How well do first-principles methods describe BaCdGe (P63/mmc)?

Lattice constant a
- calculated, r²SCAN: 4.7 Å
- measured: 4.701 Å (diffraction)

Lattice constant c
- calculated, r²SCAN: 9.601 Å
- measured: 9.402 Å (diffraction)

Volume
- calculated, PBE: 31.23 Å³/atom
- calculated, PET-MAD-S 1.6 (machine-learned potential): 30.32 Å³/atom
- calculated, r²SCAN: 30.59 Å³/atom
- calculated, LDA: 28.43 Å³/atom
- calculated, PBEsol: 29.4 Å³/atom
- measured: 29.99 Å³/atom (diffraction)